YRh<sub>3</sub>C (Pm-3m, #221), +1.5% [111] uniaxial strain by PET-OMAD-S (machine-learned potential) (remark: without LO-TO splitting) → highest-frequency Γ mode without LO–TO splitting 365 cm-1
cubic potassium niobate, biaxial ε<sub>∥</sub> = +2.25%, (001) plane by PET-OMAD-S (machine-learned potential) → average volume per atom 13.2 A^3/atom [measured: unstrained KNbO3 (P4mm): volume = 12.98 Å³/atom (diffraction)]
Ti4PdPt3Sn4 (P-43m) by DFT-PBEsol → density ρ 9.699 g/cm³, average nearest-neighbor distance ⟨d<sub>NN</sub>⟩ 2.646 Å, lattice constant a 6.149 Å, average nearest-neighbor distance at the 4-coordinate Sn site 2.663 Å
scandium aluminate (ScAlO<sub>3</sub>) (R32, #155) by MACE-MPA-0+D3(BJ) (machine-learned potential) → shear modulus (VRH average) 101.5 GPa, VRH Young's modulus 259.9 GPa, single-crystal elastic constant C11 363.8 GPa, single-crystal elastic constant C12 150.4 GPa, single-crystal elastic constant C13 116.3 GPa, single-crystal elastic constant C33 301.4 GPa [measured: ScAlO3 (perovskite, Pnma): shear modulus = 140 GPa (isotropic aggregate)]
ordered In<sub>0.625</sub>Ga<sub>0.375</sub>Se (C2, #5) by DFT-PBEsol → density ρ 5.778 g/cm³, average nearest-neighbor distance ⟨d<sub>NN</sub>⟩ 2.636 Å, lattice constant a 11.01 Å, cell length b 6.643 Å, c lattice constant 11.12 Å, lattice angle β of the conventional cell 90.26 degrees
CeC<sub>3</sub>O<sub>6</sub>H<sub>3</sub> (R3m, #160) by DFT-PBEsol → total magnetic moment per atom 0.08 Bohr magnetons per atom
cubic lead hafnate by DFT (LDA) → shear modulus (VRH average) 96.44 GPa, VRH Young's modulus 248.1 GPa, single-crystal elastic constant C11 385.7 GPa, single-crystal elastic constant C12 97.13 GPa, single-crystal elastic constant C44 73.24 GPa
BaAl<sub>2</sub>ZrO<sub>6</sub> (P4/mmm, #123) by DFT-PBEsol → lattice constant a 3.734 Å, c lattice constant 7.443 Å, density ρ 6.057 g/cm³, average nearest-neighbor distance ⟨d<sub>NN</sub>⟩ 1.994 Å
silica (SiO<sub>2</sub>) (Pna2<sub>1</sub>, #33) by MACE-MPA-0 (machine-learned potential) → average volume per atom 15.7 A^3/atom [measured: SiO2 (P3121): volume = 12.58 Å³/atom (diffraction)]
BaGeMoO<sub>6</sub> (P312, #149) by DFT-r2SCAN (remark: doubtful: it includes the strain energy of another functional's geometry) → heat of formation -2.34 eV atom⁻¹
L12 ScIn<sub>3</sub> by DFT-PBEsol → Poisson's ratio (Voigt–Reuss–Hill average) 0.319, polycrystalline P-wave velocity 3.726 km/s, polycrystalline transverse sound velocity 1.921 km/s, Debye temperature Θ<sub>D</sub> from the average sound velocity 228.1 K
fcc palladium, under 3 GPa by DFT-PBE → average volume per atom 15.2 A^3/atom [measured: Pd (Fm-3m) at ambient pressure: volume = 14.71 Å³/atom (diffraction)]
ordered Zr<sub>0.5</sub>Ti<sub>0.5</sub>O<sub>2</sub> (I-4m2, #119), (001) in-plane biaxial strain of +2%, no out-of-plane cell relaxation by DFT-r2SCAN → lowest zone-center optical phonon frequency (negative if imaginary) -236.4 cm-1, one-third of the trace of the high-frequency dielectric tensor 5.125, static refractive index n(0) averaged over directions 2.264, refractive index difference n<sub>e</sub> − n<sub>o</sub> -0.113 [measured: Zr0.5Ti0.5O2 (Pbcn): refractive index = 2.2 (film, at 500 nm)]
CuSnZn2O4 (C2/m), +1.5% biaxial strain in the (001) plane, other dimensions held by DFT-PBE → average nearest-neighbor distance ⟨d<sub>NN</sub>⟩ 1.963 Å, minimum first-shell distance around Sn 2.142 Å, d<sub>max</sub> from Sn to its first coordination shell 2.151 Å
TiSiC<sub>2</sub> (P3m1, #156), ordered P3m1 structure with 38% unlike-atom pairs by DFT-PBEsol → density ρ 3.571 g/cm³, average nearest-neighbor distance ⟨d<sub>NN</sub>⟩ 1.932 Å, lattice constant a 3.184 Å, c lattice constant 21.18 Å
rock-salt indium nitride (Fm-3m, #225) by rVV10 → heat of formation 0.23 eV atom⁻¹ [measured: InN (P63mc): formation enthalpy = -17 kJ/mol]